Formula & Symmetry & Case & Theory & Remark & Result & experiment \\
\hline
SrScAgSe3 & Cmcm & - & AM05 & doubtful: it includes the strain energy of another functional's geometry & formation energy -1.37 eV/atom & - \\
trigonal PtSn₂S₃Se₃ & P3m1 & - & HSE06+D3(BJ) & - & formation energy -0.49 eV/atom & - \\
monoclinic ZnMg₂C₃N₆ & C2/m & - & DFT-r2SCAN & - & theoretical smallest direct gap 3.714 eV & - \\
rhombohedral AlYSc₂O₆ & R3̄ & - & DFT-HSE06 & - & theoretical smallest direct gap 6.245 eV & - \\
hexagonal ZrO & - & uniaxial strain ∥ [11̄00]: +0.8% & DFT-PBEsol & without LO-TO splitting & highest zone-center phonon frequency 528 cm-1 & - \\
tetragonal PdLaGe & I4₁md & - & PET-OMat-S (machine-learned potential) & without LO-TO splitting & highest zone-center phonon frequency 215 cm-1 & - \\
TaNi2Cu & Pmmm & - & DFT-HSE06 & - & transverse speed of sound in a polycrystal 2.094 km/s; elastic Debye temperature 302.3 K & - \\
rock salt CaO & Fm3̄m & - & DFT-r2SCAN & - & formation energy -3.22 eV/atom & formation enthalpy = -635.09 kJ/mol \\
tetragonal Al₂Sr₃S₆ & I4/mmm & - & vdW-DF-cx & - & formation energy -1.86 eV/atom & - \\
rhombohedral ZnHf₂N & R3̄m & biaxially strained by +2.4% in the (0001) plane & r²SCAN+D3(BJ)-ATM & - & theoretical band gap 0.00 eV & - \\
orthorhombic TlAgTe & Pnma & biaxially strained by +1.6% in the (001) plane & DFT-PBEsol & - & volume 27.0 Å³/atom & unstrained TlAgTe (Pnma): volume = 27.44 Å³/atom (diffraction) \\
orthorhombic Ru₃Nb & Pmm2 & - & DFT-HSE06 & - & density of states within about 0.2 eV of the Fermi level 0.796 states/eV per atom; mean Fermi velocity 4.483 10⁵ m/s & - \\